Formula	Symmetry	System	Theory	Remark	Result	measured
BiAuO2	P4mm, no. 99	in the unit cell of AgBiO2	PBE+D3(BJ)	doubtful	average Au-site bond length (4 nearest neighbors) 2.315 Å	-
tantalum(IV) carbide	F-43m, no. 216	under 3 GPa pressure	PBE	-	density of states N(E) averaged over approximately EF ± 0.2 eV 0.349 states/eV per atom; ⟨vF⟩ 7.092 10⁵ m/s	-
Bi2Pb2Se5	P-3m1, no. 164	-1% biaxial strain parallel to (0001)	PBEsol	-	calculated minimum direct band gap 0.336 eV	-
Heusler MnPd2Sb	Fm-3m	+0.8% uniaxial strain along [001]	PBEsol	-	V/N 16.1 A^3/atom	unstrained MnPd2Sb (Fm-3m): volume = 16.57 Å³/atom (diffraction)
AgY	Cmcm, no. 63	-	TPSS	doubtful: it includes the strain energy of another functional's geometry	E_form -0.28 eV/atom	AgY (Pm-3m): formation enthalpy = -53.6 kJ/mol
WSSe	P-3m1, no. 164	uniaxial ε_[11-20] = +2%, ε⊥ = 0	LDA	-	directionally averaged hole effective mass (harmonic mean) 0.720 m₀	-
AsAlO3	R3m, no. 160	under 6 GPa pressure	GW (G0W0 from PBE)	-	calculated minimum direct band gap 6.207 eV	-
GeSi7	R3m	+3% uniaxial strain along [0001]	LAK	-	calculated energy band gap 0.98 eV	-
B2 RuTi	-	-	PBEsol	-	density of states N(E) averaged over approximately EF ± 0.2 eV 0.254 states/eV per atom; ⟨vF⟩ 7.363 10⁵ m/s	-
rutile hafnium(IV) oxide	-	-	PBEsol	-	minimum optical phonon frequency ω_min at the Γ point (imaginary modes negative) 96.41 cm^-1; average ε∞ 4.724; directionally averaged long-wavelength refractive index 2.173; optical anisotropy Δn (ne − no) 0.134	HfO2 (phase not stated): electronic permittivity = 4 (refractive index squared), refractive index = 2.122 (at 589 nm)
Hf2CN	Pmmn	-	r2SCAN	-	density of states N(E) averaged over approximately EF ± 0.2 eV 0.192 states/eV per atom	-
SnMgO2	P21/m, no. 11	uniaxial strain ε = +0.5% along [010]	LAK	-	conduction-band effective mass 0.68 m₀	-
ordered CdS0.5Se0.5	R3m, no. 160	-	optB86b-vdW+U	-	V/N 27.2 A^3/atom	-
potassium tetrachloridoferrate(III)	P21/c, no. 14	ferromagnetic	r2SCAN	-	V/N 29.1 A^3/atom	KFeCl4 (P21): volume = 29.37 Å³/atom (293 K, diffraction)
t-zirconium(IV) oxide	-	-3% biaxial strain parallel to (001)	PBE	-	static εr 41.5	unstrained ZrO2 (tetragonal, P42/nmc): static permittivity = 26 (ceramic, 298 K, at 100 kHz)
Cd4Ni13Gd6	Im-3m, no. 229	-	PBE+U	-	lattice parameter a 9.237 Å	-
Sn3HfO8	I-42m, no. 121	-	HSEsol	-	calculated minimum direct band gap 3.505 eV	-
HfSiC2	R3m, no. 160	-	r2SCAN	-	E_form -0.17 eV/atom	-
Mg7SeSTe5	Cm, no. 8	-	r2SCAN	-	E_form -1.18 eV/atom	-
elemental antimony	-	2D slab	PBEsol	without LO-TO splitting	ω_max(Γ) 207 cm^-1	-
AlNi2Ag	F-43m, no. 216	under 12 GPa pressure	optB88-vdW	-	density of states N(E) averaged over approximately EF ± 0.2 eV 0.528 states/eV per atom; ⟨vF⟩ 6.070 10⁵ m/s	-
CuPt-ordered GaAlAs2	R3m	+3.6% uniaxial strain along [0001], other dimensions held	PBEsol	-	average nearest-neighbor distance 2.483 Å; shortest bond length from Ga to its first coordination sphere 2.486 Å; distance from Ga to its farthest first-shell neighbor 2.524 Å	-
CuPt-type In0.5Ga0.5As	-	-2% biaxial strain parallel to (0001)	MACE-MPA-0 (machine-learned potential)	-	V/N 26.1 A^3/atom	-
Ge2SbAlTe5	P3m1, no. 156	-	HSEsol	-	calculated energy band gap 0.00 eV	-
ordered MgS0.6Se0.2Te0.2	Imm2, no. 44	-	HSE06+D3(BJ)	-	calculated energy band gap 2.66 eV	-
wurtzite aluminium arsenide	-	-1.5% biaxial strain parallel to (0001)	PBEsol	-	lattice parameter a 3.948 Å; lattice constant c 6.639 Å; mass density 3.777 g/cm^3; average nearest-neighbor distance 2.435 Å; shortest bond length from Al to its first coordination sphere 2.435 Å; distance from Al to its farthest first-shell neighbor 2.462 Å	unstrained AlAs (zincblende, F-43m): density = 3.76 g/cm³ (calculated from lattice parameter)
cadmium(II) telluride	-	+2.4% biaxial strain parallel to (001)	PBE+D3(BJ)	-	V/N 35.3 A^3/atom	unstrained CdTe (F-43m): volume = 34.01 Å³/atom (diffraction)
GaAlCO	R3m, no. 160	under 5 GPa pressure	PBEsol	-	V/N 11.5 A^3/atom	-
RuRh	R-3m	-1.5% biaxial strain in the (11-20) plane	revTPSS	doubtful: the average over energy may be far from the value at the Fermi level itself, and can even change the other way	density of states N(E) averaged over approximately EF ± 0.2 eV 0.987 states/eV per atom	-
Cu6TeSe5	P3m1, no. 156	-2% biaxial strain parallel to (0001)	PBE	-	(0001) out-of-plane strain 1.156 %	-
CaMgCd2Cl8	P2/m	-	PBEsol+D3(BJ)	doubtful	directionally averaged hole effective mass (harmonic mean) 1.558 m₀	-
SnPdCu2	Fm-3m, no. 225	-	LDA	-	density of states N(E) averaged over approximately EF ± 0.2 eV 0.315 states/eV per atom; ⟨vF⟩ 10.12 10⁵ m/s	-